Simulation summary

HSE06 predicts that Al3GaGeSb2Te (Cm) has a volume of 28 Å³/atom.
vdW-DF2 predicts that Pd5RhV2 (I4/mmm) has a volume of 16 Å³/atom.
PET-OMat-S (machine-learned potential) predicts that PdPt7Zr (Fmm2) has a volume of 16 Å³/atom.
PBEsol predicts that ordered Sn0.2Si0.4Ge0.4 (Cm) has a volume of 24 Å³/atom.
r²SCAN+rVV10 gives Ag2CuIn (P4/mmm) a volume of 17 Å³/atom.
PBEsol gives FeIrMnSn (Pmmm) a volume of 14 Å³/atom.
r2SCAN gives ordered Sc0.75Al0.25N (I4/mmm) a volume of 11 Å³/atom.
HSE06 predicts that BaHfO9Sn2Sr2 (P3m1) has a volume of 14 Å³/atom.
vdW-DF3-opt2 gives Sc3SeTe2 (P-3m1) a volume of 23 Å³/atom.
r2SCAN gives GeSi5 (P3m1) a volume of 20 Å³/atom.
r2SCAN gives ordered Cd0.375Hg0.25Zn0.375S (P3m1) (-3% biaxial strain in the (0001) plane) a volume of 22 Å³/atom.
MS2 gives Pt2RhZn (I-4m2) a volume of 14 Å³/atom.
r²SCAN+SOC gives C3Ta2Zr4 (P3m1) a volume of 16 Å³/atom.
HSE06 gives As6Ba3N8O6 (P-3) a volume of 15 Å³/atom.
PBEsol gives Zn2STe (I-42d) a volume of 23 Å³/atom.
LDA gives ordered GeS1.5Se0.5 (Pm) (-2% biaxial strain in the (100) plane) a volume of 19 Å³/atom.
PET-MAD-S 1.6 (machine-learned potential) predicts that ordered Rb0.5Cs0.5ScSe2 (P-6m2) has a volume of 28 Å³/atom.
PET-OMAD-S (machine-learned potential) predicts that MgRu4Zr (F-43m) (+2% biaxial strain in the (001) plane) has a volume of 16 Å³/atom.
HSE06 predicts that CdHg2SnTe4 (I-4) has a volume of 38 Å³/atom.
PBEsol predicts that ordered LaNiAs0.5P0.5 (Amm2) has a volume of 19 Å³/atom.
rVV10 predicts that As2SSe2 (R-3m) (-3% biaxial strain in the (0001) plane) has a volume of 23 Å³/atom.
rev-vdW-DF2 gives BaBiO6SbSr (Cm) a volume of 15 Å³/atom.
PBEsol predicts that B5N4Sb (Imm2) has a volume of 8 Å³/atom.
Measurements on unstrained NbO (Pm-3m) find a volume of 12.44 Å³/atom (diffraction). PBEsol predicts that NbO (Pm-3m) (-1% uniaxial strain along [111]) has a volume of 12 Å³/atom.